First-principles data

SmTiO3Cl (C2/m) by r2SCAN => volume 15.6 A^3/atom [observed: volume = 15.44 Å³/atom (diffraction)]
CsLa3SbTe (I4/mmm) by PBE => mass density 4.99 g/cc, E_compound − E_competing phases 48 meV per atom, crystal binding energy relative to isolated atoms 4.02 eV per atom, N(EF) 0.88 per eV per atom
cadmium-doped InSe with a dopant concentration of 10^18.2 cm⁻³, grown at 650 °C with anion share 0.7 and a hydrogen partial pressure of 10^0 bar by VASP (PBEsol with hybrid band edges) (remark: in holes, at the solubility limit) => log₁₀(doping limit/cm⁻³) 15.35
Li2TeO4 (P2/c) by r2SCAN => volume 10.8 A^3/atom [observed: Li2TeO4 (P4122): volume = 10.82 Å³/atom (diffraction)]
Rh3Te8 (R-3) by r²SCAN+rVV10 => formation enthalpy -0.41 eV per atom
CsOs2P2 (I4/mmm), (001) surface by r²SCAN+rVV10 => γ_surf 0.53 J/m^2
Pd3Pb (Pm-3m), compare: elements by RPBE => RPBE equilibrium volume 17.90 A^3/atom, formation energy computed using the RPBE functional -0.275 eV per atom [observed: volume = 16.16 Å³/atom (diffraction), formation enthalpy = -118 kJ/mol (give or take 0.032, by direct synthesis calorimetry)]
Ir3Si (I4/mcm), (101)-oriented surface by learned potential, on a structure that it relaxed and DFT didn't => carbon adsorption energy predicted by a machine-learning interatomic potential on a structure optimised by the potential rather than by DFT 1.73 eV, MLIP adsorption energy of CH3 at the MLIP-relaxed geometry, without DFT relaxation 0.28 eV, MLIP adsorption energy of C relative to that of CH3 (MLIP-relaxed structure, no DFT relaxation) 1.44 eV
vacancy-ordered double perovskite K2PdCl6 (Fm-3m) by r²SCAN+rVV10 => volume 24.8 A^3/atom [observed: volume = 24.86 Å³/atom (diffraction)]
Ba5Al4Si4H6 (R3m) by r²SCAN+rVV10 => volume 20.9 A^3/atom
Ba3MgS3Cl2 (P63/mcm), (10-10)-oriented surface by r²SCAN+rVV10 => γ_surf 0.54 J/m^2
Ce2BCN (Cmcm) by r²SCAN+rVV10 => total magnetic moment per atom 0.07 μ_B/atom
TlBiO2 (P21/m) by HSE06 => calculated Eg (direct) 2.94 eV
ZnBeS2 (Pmc21) by r²SCAN, of the electrons alone, at long wavelengths => refractive index 2.281, double refraction 0.039
threefold-coordinated F in ZrO2 at Δμ(O) = −1.6 eV by HSE06 (remark: Fermi level 2 eV below the conduction edge) => formation energy 0.262 eV
DyScNi4 (F-43m), (100)-oriented surface by PET-MAD => non-dissociative N2 adsorption energy for structures optimised and evaluated with a machine-learning interatomic potential -1.60 eV, MLIP energy of adjacent coadsorbed N2 fragments (MLIP-relaxed structures) -1.69 eV
CsLu2In3 (I4/mmm), no spin by PBE => mass density 6.04 g/cc, crystal binding energy relative to isolated atoms 2.87 eV per atom, N(EF) 1.00 per eV per atom
Hg knocked out of AlSb at −2% strain by VASP (LDA) => displacement threshold Td 6.41 eV, minimum incident electron energy to displace an atom 416 keV, recombination barrier 0.132 eV, pair relaxation volume ΔV_rel -19.0 Å^3
AlSb grown in a hydrogen ambient (10^−3 bar, 530 °C, anion share 0.5) with Zn at a doping level of 10^18.5 cm⁻³ and given a post-growth anneal at 350 °C by HSE (33% exact exchange) with Kumagai-Oba correction => acceptor ionization energy 0.0337 eV
Bi4Si3O12 (I-43d) by r2SCAN => high-frequency dielectric constant ε∞ (r2SCAN) 3.93
Si: the Si(001) surface with 1 Br, 1 P and 1 Si added, structure 84101e by our DFT code (PBEsol) => ΔE vs. initial structure -1.44 eV
GaAs: GaAs with 3 As added, in charge state −1, structure a0e6c9 by our DFT code (PBEsol) => ΔE vs. initial structure -0.26 eV
Rh4Pt2P (P4/mmm) by r2SCAN => total magnetic moment per atom 0.00 μ_B/atom
Cl|Ge4Si2|H at −3% strain with 12×10¹² electrons per cm² by our DFT code (LDA, rigid bands) => Stark shift ΔEg 173 meV, capacitance-equivalent thickness (CET) 1.64 nm
Cs2PdCl2F2 (Cmmm) by r²SCAN+rVV10 => mass density 4.21 g/cc, E_compound − E_competing phases 2 meV per atom, crystal binding energy relative to isolated atoms 3.54 eV per atom
ThCo2GeSi (I4mm) by r2SCAN => mass density 9.27 g/cc, E_compound − E_competing phases -1 meV per atom, crystal binding energy relative to isolated atoms 5.44 eV per atom, N(EF) 0.51 per eV per atom
AgAlSe2 (P3m1), (10-10)-oriented surface by r²SCAN+rVV10 (remark: may be polar) => γ_surf 0.53 J/m^2
Sn center in Al28Ga19B1N48 by our DFT code (r²SCAN, Freysoldt) => depth of the (+/−) charge transition level -0.183 eV, correlation energy U of the defect center 0.461 eV, optical ionisation energy 0.746 eV
LaPd2Tl (Fm-3m) by r2SCAN => volume 21.7 A^3/atom
H|Si3|F at −1% strain with 15×10¹² electrons per cm² by Quantum ESPRESSO (PBE, charged gate) => Stark shift ΔEg -52 meV, capacitance-equivalent thickness (CET) 1.68 nm
Pt3Sn/Pt(111) at −2% strain, 110 °C by RPBE harmonic vibrations => atop M–CO stretch frequency 488 cm^-1
CdUO4 (Cmmm) by r²SCAN+rVV10 => total magnetic moment per atom 0.00 μ_B/atom